Simulation summary

DFT (PBEsol) gives layered LiCrO2 [No. 166] (remark: not the ground state) a lowest optical phonon at the zone centre (negative if imaginary) of 229.8 cm⁻¹.

DFT (r2SCAN) gives NbSbTe [P4/nmm] (remark: without LO-TO splitting) a top optical phonon of 200 cm⁻¹.

hybrid DFT (HSE06) gives Al4CO4 [No. 36] (+6.75% shear strain between [010] and [100]) a theoretical smallest direct gap of 5.179 eV, a median energy of the optical transitions of 10.86 eV, an energy relative to the unstrained cell of 11.91 meV/atom and a shear stress of 4.521 GPa.

DFT (r2SCAN) gives MoFeGaC [P-3m1] an energy of formation of 0.0 eV per atom.

PET-OMat-S (machine-learned potential) gives TiHg [No. 129] an energy of formation of 0.0 eV per atom.

DFT (r2SCAN) predicts that Cu2ZnSnS2Se2 [No. 1] has a mean electron mass of 0.08 electron masses.

DFT (r2SCAN) predicts that SrSn3Ti4O12 [No. 38] (-1.5% uniaxial strain along [010]) has a lattice constant a of 7.663 Å, a lattice constant b of 7.479 Å, a lattice constant c of 9.321 Å, a density of 5.143 g/cm³, a mean distance to the nearest neighbour of 1.956 Å and a shortest distance from Sn to its first shell of neighbours of 2.261 Å.

hybrid DFT (HSE06) predicts that Sr3WO6 [No. 12] (remark: doubtful: it includes the strain energy of another functional's geometry) has an energy of formation of -2.8 eV per atom.

PET-OMat-S (machine-learned potential) gives SrCaAu2Sn2 [No. 164] a shear modulus (Hill average) of 27.61 GPa, a Young's modulus (Hill average) of 69.60 GPa, an elastic constant C11 of 114.7 GPa, an elastic constant C12 of 43.02 GPa, an elastic constant C13 of 23.13 GPa and an elastic constant C33 of 59.06 GPa.

TASK predicts that Cs4TaNb3N8 [No. 81] has a hole mass (harmonic mean over directions) of 0.705 m_e and a median energy of the optical transitions of 5.788 eV.

Stillinger-Weber (force field) gives ZnSe [R3m] (+1.5% biaxial strain in the (0001) plane, other dimensions held) an energy relative to the unstrained cell of 4.729 meV/atom and a mean in-plane stress, positive in tension of 2.236 GPa.

DFT (LDA) predicts that CsLiZnTe2 [No. 119] has a volume of 28 Å³ per atom.

M06-HF gives GaSCl [No. 160] (on the lattice of AlSCl) a theoretical smallest direct gap of 9.817 eV.

DFT (PBEsol) gives ordered Cs0.5K1.5S [No. 122] a hole mass (harmonic mean over directions) of 2.658 m_e and an energy relative to the P-4m2 order of -3.750 meV/atom.

optB88-vdW gives Au4In3Sn3Sb2 [No. 160] (remark: doubtful: it includes the strain energy of another functional's geometry) an energy of formation of 0.0 eV per atom.

DFT (LDA) predicts that SnSi5C6 [No. 146] (-2% uniaxial strain along [0001]) (remark: doubtful) has a mean electron mass of 0.38 electron masses.

G0W0+BSE gives CH4N2O [No. 62] a binding energy of the lowest direct exciton of 2.671 eV, an energy of the lowest bright exciton of 6.645 eV and a refractive index at 589 nm with excitons of 1.605.

GW (G0W0@r²SCAN) gives Bi2WO6 [No. 12] (-3% uniaxial strain along [010]) a theoretical band gap of 3.2 eV.

Stillinger-Weber (force field) gives HgCdSeTe [P3m1] (+1.2% uniaxial strain along [1-100]) a volume of 31 Å³ per atom.

PET-MAD-S 1.6 (machine-learned potential) predicts that Sc4SiSe2S [No. 47] has an energy relative to the I4/mmm order of 15.51 meV/atom.

MACE-MPA-0 (machine-learned potential) gives ScCo2Sn [P4/mmm] (P4/mmm order with 33% unlike pairs) an energy relative to the Fm-3m order of 191.0 meV/atom.

DFT (r2SCAN) gives MoNi7 [No. 225] (-4.5% biaxial strain in the (001) plane) a density of 9.838 g/cm³, a mean distance to the nearest neighbour of 2.391 Å, a shortest distance from Mo to its first shell of neighbours of 2.391 Å, a longest distance from Mo to its first shell of neighbours of 2.521 Å and a strain normal to the (001) plane of 5.634 %.

DFT (r2SCAN) predicts that BaAu4Bi4 [I4/m] has an elastic constant C11 of 37.96 GPa, an elastic constant C12 of 21.96 GPa, an elastic constant C13 of 34.09 GPa, an elastic constant C33 of 87.27 GPa and an elastic constant C44 of 7.17 GPa.

DFT (LDA) predicts that 4H-Ag [No. 194] (-1% uniaxial strain along [11-20]) has a volume of 16 Å³ per atom. When unstrained Ag (P63/mmc) is measured, the volume is 18.04 Å³/atom (diffraction).

DFT (PBEsol) gives K2TaNbO6 [No. 8] (-1% uniaxial strain along [001]) a static permittivity of 82. In experiments on KTa0.50Nb0.50O3 (alloy), the static permittivity is 290 (at 12.5 GHz, 350 nm film on R-plane sapphire, resonant cavity).

hybrid DFT (HSE06) gives ordered CdS0.25Te0.75 [No. 160] a theoretical smallest direct gap of 1.118 eV.

DFT (PBEsol) gives ScIrPdB2 [No. 119] a lowest optical phonon at the zone centre (negative if imaginary) of 125.9 cm⁻¹.

DFT (LDA) gives body-centered cubic Pb (-0.5% uniaxial strain along [001]) a volume of 29 Å³ per atom. When unstrained Pb (Fm-3m) is measured, the volume is 30.33 Å³/atom (diffraction).

DFT (PBEsol) gives Ag4Mg5In [No. 123] a density of states within about 0.2 eV of the Fermi level of 0.285 states/eV per atom.

DFT (PBEsol) gives ordered InP0.2Sb0.8 [No. 65] (at 2 GPa) a volume of 25 Å³ per atom.

PET-OMAD-S (machine-learned potential) predicts that TeSe3O [P1] (+1.5% uniaxial strain along [010]) has a volume of 24 Å³ per atom.

PBEsol+D3 predicts that C6H8N2O2 [No. 14] has a theoretical smallest direct gap of 2.124 eV.